Simulation summary

Co3PdTe8 (space group C2/m), -1.6% uniaxial strain along [010] by r²SCAN → distance from Co to its farthest first-shell neighbor 2.573 Å, mean transverse normal strain 0.604 %
Fr2AsOF5 (space group I4mm), at 6 GPa by PET-MAD-S 1.6 (machine-learned potential) → average volume per atom 17.8 Å3/atom
VSn4S8Se2 (space group P3m1) by HSE → net spin moment 0.07 Bohr magnetons per atom
NiPd (space group Pmma), at 9 GPa by TM → DOS near EF (about ±0.4 eV) 1.403 states/eV per atom, spin polarisation of the electronic states near the Fermi level -65.56 %, highest spin magnetic moment among all atomic sites 0.786 Bohr magnetons
TiAl3-type InPd3 (space group I4/mmm) by GGA-PBEsol → average volume per atom 15.7 Å3/atom
AuCl3 (space group P21/c) by r2SCAN+D3(BJ) → me* 1.88 m₀
Os2Fe4GaSn (space group Amm2), +1.2% biaxial strain in the (010) plane by rVV10 → DOS near EF (about ±0.2 eV) 0.994 states/eV per atom, spin polarisation of the electronic states near the Fermi level -9.33 %, highest spin magnetic moment among all atomic sites 2.192 Bohr magnetons
La2YNi9 (space group R-3m), +2.25% shear strain between [0001] and [1-100] by r²SCAN → calculated band gap 0.00 eV
scheelite-type CaMoO4 (space group I41/a), +1.6% biaxial strain in the (100) plane by HSE → calculated direct gap Eg,dir 5.026 eV, reciprocal of the direction-averaged inverse hole effective mass 2.161 m₀, strain-induced change in total energy 2.400 meV/atom, direction-averaged in-plane stress σip (positive for tension) 2.052 GPa [experimental value: unstrained CaMoO4 (tetragonal scheelite, I41/a): band gap = 4.5 eV (single crystal, optical absorption)]
Ca3LaRh4Sn8 (space group Cm), at 3 GPa by r²SCAN → average volume per atom 21.8 Å3/atom
TiPtSe4 (space group P2/m) by vdW-DF-C09 (remark: doubtful: it includes the strain energy of another functional's geometry) → formation enthalpy -0.67 eV per atom
NiCu2 (space group Cmmm) by PET-OMat-S (machine-learned potential) → average volume per atom 11.4 Å3/atom